Simulation summary

Task: estimate the r²SCAN+rVV10 result for MoSSe in Pmn2<sub>1</sub> (remark: without LO-TO splitting).
Answer: highest zone-center phonon frequency 454 cm-1
When MoSSe (Janus 2H-type monolayer, P3m1) is measured, the highest zone-centre phonon is 441 cm⁻¹ (monolayer, 298 K, Raman).

Task: estimate the SevenNet-l3i5 (machine-learned potential) result for Ir<sub>2</sub>SrP<sub>2</sub> in P3<sub>2</sub>21 (remark: without LO-TO splitting).
Answer: highest zone-center phonon frequency 474 cm-1

Q: What does vdW-DF-cx give for CdI2-type SiS2 in P-3m1 (remark: without LO-TO splitting)?
A: The highest zone-center phonon frequency is 566 cm-1.
Experimentally, SiS2 (bulk chain structure of edge-sharing tetrahedra, Ibam) has a highest zone-centre phonon of 630 cm⁻¹ (Raman).

Task: estimate the DFT-r2SCAN result for D019 Ir<sub>3</sub>Mo (biaxially strained by +1.2% in the (11-20) plane) (remark: without LO-TO splitting).
Answer: highest zone-center phonon frequency 206 cm-1

Task: estimate the DFT-r2SCAN result for alpha-B in R-3m (ε_[11-20] = +0.75%, uniaxial) (remark: without LO-TO splitting).
Answer: highest zone-center phonon frequency 1190 cm-1

Task: estimate the DFT (LDA) result for Fe<sub>3</sub>V in Pm-3m (remark: without LO-TO splitting).
Answer: highest zone-center phonon frequency 319 cm-1

Task: estimate the rigid-ion Morse (force field) result for ZnO in P6<sub>3</sub>mc (remark: without LO-TO splitting).
Answer: highest zone-center phonon frequency 678 cm-1

Q: What does DFT-r2SCAN give for chalcopyrite SnZnSb<sub>2</sub> (biaxially strained by +1.2% in the (001) plane) (remark: without LO-TO splitting)?
A: The highest zone-center phonon frequency is 193 cm-1.

Q: What does DFT-r2SCAN give for Al<sub>3</sub>InP<sub>3</sub>As in P3m1 (at the lattice parameters of GaAl<sub>3</sub>P<sub>3</sub>As) (remark: without LO-TO splitting)?
A: The highest zone-center phonon frequency is 489 cm-1.

Task: estimate the DFT-HSE06 result for AlNaI<sub>4</sub> in I-4 (at the lattice parameters of CuAlI<sub>4</sub>) (remark: without LO-TO splitting).
Answer: highest zone-center phonon frequency 349 cm-1

Q: What does SevenNet-l3i5 (machine-learned potential) give for ZnCuLaMg in F-43m (remark: without LO-TO splitting)?
A: The highest zone-center phonon frequency is 184 cm-1.

Task: estimate the DFT-r2SCAN result for CoSn in P21/m (remark: without LO-TO splitting).
Answer: highest zone-center phonon frequency 267 cm-1

Q: What does vdW-DF3-opt1 give for AlPSnS in P3m1 (remark: without LO-TO splitting)?
A: The highest zone-center phonon frequency is 377 cm-1.

Q: What does DFT-r2SCAN give for Cu3Au-type Mn<sub>3</sub>Ge (biaxially strained by +1% in the (001) plane) (remark: without LO-TO splitting)?
A: The highest zone-center phonon frequency is 264 cm-1.

Q: What does DFT (LDA) give for BiAgLiNa in F-43m (remark: without LO-TO splitting)?
A: The highest zone-center phonon frequency is 264 cm-1.

Q: What does rVV10 give for GaSnAgF<sub>6</sub> in P3 (remark: without LO-TO splitting)?
A: The highest zone-center phonon frequency is 485 cm-1.

Task: estimate the DFT-PBEsol result for Zr4ZnSnC2 in P-6m2 (remark: without LO-TO splitting).
Answer: highest zone-center phonon frequency 572 cm-1

Task: estimate the DFT-PBEsol result for CaSe<sub>3</sub> in Pc (remark: without LO-TO splitting).
Answer: highest zone-center phonon frequency 246 cm-1

Task: estimate the PET-OMat-S+D3(BJ) (machine-learned potential) result for Zn<sub>2</sub>SiGeSe<sub>6</sub> in R3 (remark: without LO-TO splitting).
Answer: highest zone-center phonon frequency 350 cm-1

Task: estimate the DFT-r2SCAN result for MgCu4Sn in F-43m (remark: without LO-TO splitting).
Answer: highest zone-center phonon frequency 311 cm-1

Task: estimate the r²SCAN+D4 result for TlLiS in P3m1 (+1.12% [0001]/[1-100] shear strain) (remark: without LO-TO splitting).
Answer: highest zone-center phonon frequency 381 cm-1

Q: What does DFT-r2SCAN give for AgLuSSe in R-3m (remark: without LO-TO splitting)?
A: The highest zone-center phonon frequency is 296 cm-1.

Q: What does DFT-HSE06 give for BaPtInSn2 in Imm2 (remark: without LO-TO splitting)?
A: The highest zone-center phonon frequency is 175 cm-1.

Task: estimate the DFT-PBEsol result for wurtzite ZnS (+6.75% [0001]/[11-20] shear strain) (remark: without LO-TO splitting).
Answer: highest zone-center phonon frequency 336 cm-1
Measurements on unstrained ZnS (F-43m) find a highest zone-centre phonon of 276.9 cm⁻¹ (inelastic neutron scattering at room temperature).